Simulation summary

When zinc-blende gallium(III) arsenide (F-43m, #216) (-1% uniaxial deformation along [111]) is calculated with PBE (remark: without LO-TO splitting), the ω_max(Γ) is 261 cm-1. When unstrained GaAs (F-43m) is measured, the highest zone-centre phonon is 269.1 cm⁻¹ (polycrystal, 295 K, micro-Raman).
When titanium niobium nitride (TiNb2N3) (Immm, #71) (-1% uniaxial deformation along [001]) is calculated with MACE-MPA-0 (machine-learned potential), the mean atomic volume is 10.5 Å^3/atom.
We ran HSE06@PBE on delafossite AgLuO2 and found that its calculated band gap E_g is 3.51 eV.
We ran r2SCAN on PbSnSeTe (P4/mmm, #123) and found that its heat of formation is -0.41 eV atom⁻¹.
When lutetium tantalate (LuTaO4) (P-4m2, #115) is calculated with SevenNet-0 (machine-learned potential), the mean atomic volume is 11.2 Å^3/atom. In the lab, LuTaO4 (P2/c) shows a volume of 11.92 Å³/atom (diffraction).
When titania(B) (+0.8% isotropic strain within the (001) plane) is calculated with Buckingham (force field), the E_strain is 1.777 meV/atom and the average in-plane stress (tensile positive) is 2.932 GPa.
We ran RPBE on scandium aluminum nitride (Sc5Al2N7) (R-3m, #166) and found that its calculated direct gap E_g,dir is 1.146 eV.
When zirconium tantalum carbide (Zr2Ta3C5) (R-3m, #166) is calculated with MACE-MPA-0 (machine-learned potential), the bulk modulus is 328 GPa.
When titanium diselenide (TiSe2) (P63/mmc, #194) (under an applied pressure of 2 GPa) is calculated with optB88-vdW, the relative enthalpy (1T phase taken as zero) is 135.9 meV/atom.
We ran PBEsol on CrMoN2 (P63/mmc) (+1.2% biaxial strain in the (0001) plane) and found that its strain along the (0001) plane normal is -0.673 %.
When SnGeSb4S8 (R-3m, #166) is calculated with r2SCAN (remark: doubtful: it includes the strain energy of another functional's geometry), the heat of formation is -0.24 eV atom⁻¹.
When Ni2Ge (Pnma) (-0.5% biaxial strain in the (100) plane) is calculated with PBE, the lattice parameter a is 5.192 Å, the lattice parameter b is 3.817 Å, the c-axis lattice parameter is 7.251 Å, the density is 8.783 g/cc, the nearest-neighbor distance averaged over all atoms is 2.387 Å and the distance from nickel to the closest atom in its first coordination shell is 2.368 Å.
We ran MACE-MPA-0 (machine-learned potential) on HgCdSSe (P3m1, #156) and found that its mean atomic volume is 28.6 Å^3/atom.
We ran PBEsol on TaPt3 (Pm-3m) and found that its electronic DOS in a window of about ±0.2 eV centered on the Fermi energy is 1.259 states/eV per atom, its average electron speed at the Fermi level is 2.567 10⁵ m/s, its Voigt–Reuss–Hill shear modulus is 81.67 GPa, its Hill Young's modulus E_H is 224.1 GPa, its C11 is 404.4 GPa and its C12 is 236.1 GPa.
When AlGaPSb (Pmm2, #25) (using the GaAlAsSb cell parameters) is calculated with MACE-MPA-0 (machine-learned potential), the bulk modulus is 46 GPa.
When Pb2SiGe3 (P3m1, #156) is calculated with PET-OMat-S (machine-learned potential), the Voigt–Reuss–Hill shear modulus is 23.07 GPa, the Hill Young's modulus E_H is 58.72 GPa, the C11 is 74.23 GPa, the C12 is 32.14 GPa, the C13 is 21.54 GPa and the C33 is 88.59 GPa.